| Formula | Symmetry | System | Method | Result | observed |
|---|---|---|---|---|---|
| orthorhombic YRe₂SiC | Cmcm, #63 | - | PBE | unit-cell parameter a 3.953 Å; unit-cell edge length b 10.93 Å; lattice constant c 7.277 Å; ρ_calc 10.60 g cm⁻³; average nearest-neighbor distance ⟨d_NN⟩ 2.211 Å; min. Si–1NN distance 2.478 Å | - |
| tetragonal ordered Zr₀.₅Ti₀.₅O₂ | I-4m2, #119 | +2.4% uniaxial strain parallel to [110] | PBEsol | unit-cell parameter a 3.904 Å; lattice constant c 10.05 Å; ρ_calc 4.404 g cm⁻³; average nearest-neighbor distance ⟨d_NN⟩ 1.978 Å; min. Ti–1NN distance 1.956 Å; longest Ti–neighbour distance in the first coordination sphere 1.984 Å | unstrained Zr0.5Ti0.5O2 (orthorhombic, Pbcn): density 5.15 g/cm³ (theoretical density from unit cell) |
| Eu2SnTiO6 | P4/mmm | - | PBEsol | unit-cell parameter a 3.978 Å; lattice constant c 7.925 Å; ρ_calc 7.503 g cm⁻³; average nearest-neighbor distance ⟨d_NN⟩ 2.112 Å | - |
| Ba2N | R-3m | at 2 GPa | PBE | unit-cell parameter a 3.928 Å; lattice constant c 21.78 Å; ρ_calc 4.940 g cm⁻³; average nearest-neighbor distance ⟨d_NN⟩ 2.714 Å; min. Ba–1NN distance 2.714 Å; longest Ba–neighbour distance in the first coordination sphere 2.714 Å | Ba2N (R-3m) at ambient pressure: a = 4.029, c = 22.425 Å (293 K, diffraction) |
| antiperovskite Ti₃AlN | - | - | PBEsol | unit-cell parameter a 4.086 Å; ρ_calc 4.494 g cm⁻³; average nearest-neighbor distance ⟨d_NN⟩ 2.212 Å; min. Al–1NN distance 2.889 Å; longest Al–neighbour distance in the first coordination sphere 2.889 Å | a = 4.112 Å (cubic) |
| wolframite-type MgWO4 | P2/c | +1.6% biaxial strain in the (100) plane | PBEsol | unit-cell parameter a 4.621 Å; unit-cell edge length b 5.773 Å; lattice constant c 5.012 Å; ρ_calc 6.761 g cm⁻³; average nearest-neighbor distance ⟨d_NN⟩ 1.888 Å; min. W–1NN distance 1.807 Å | MgWO4 (wolframite, P2/c): a = 4.689, b = 5.675, c = 4.928 Å (powder x-ray diffraction, on the paper's own axes); unstrained MgWO4 (P2/c): density 6.89 g/cm³ |
| Ta2O5 | Cmmm | +1% biaxial strain in the (100) plane | PBEsol | unit-cell parameter a 3.822 Å; unit-cell edge length b 13.14 Å; lattice constant c 3.907 Å; ρ_calc 7.477 g cm⁻³; average nearest-neighbor distance ⟨d_NN⟩ 1.944 Å; min. Ta–1NN distance 1.911 Å | unstrained Ta2O5 (β, orthorhombic): density 8.18 g/cm³ |
| wurtzite ZnTe | P63mc | - | PBEsol | unit-cell parameter a 4.278 Å; lattice constant c 7.044 Å; ρ_calc 5.740 g cm⁻³; average nearest-neighbor distance ⟨d_NN⟩ 2.626 Å | a = 4.27, c = 6.99 Å (diffraction); ZnTe (F-43m): density 5.636 g/cm³ (300 K) |